[hybrid DFT (HSE06)] TlSbF6 (R-3): calculated band gap = 5.69 eV
[r²SCAN+rVV10] chalcopyrite CuBS₂: calculated band gap = 1.91 eV [expt.: optical gap = 3.61 eV (at an unstated temperature, by diffuse reflectance, on a powder)]
[hybrid DFT (HSE06)] KB₅O₇(OH)₂·H₂O (#14): calculated band gap = 8.16 eV
[hybrid DFT (HSE06)] LaSbSe (#129): calculated band gap = 0.00 eV
[hybrid DFT (HSE06)] MgWO4 (F-43m): calculated band gap = 6.65 eV [expt.: MgWO4 (wolframite, monoclinic, P2/c): band gap = 4.06 eV]
[hybrid DFT (HSE06)] Li₃BeO₅P (#33): calculated band gap = 7.48 eV
[hybrid DFT (HSE06)] I₅Br₂Cl (#1): calculated band gap = 1.96 eV
[r²SCAN+rVV10] K₃SbO₃ (#160): calculated band gap = 1.61 eV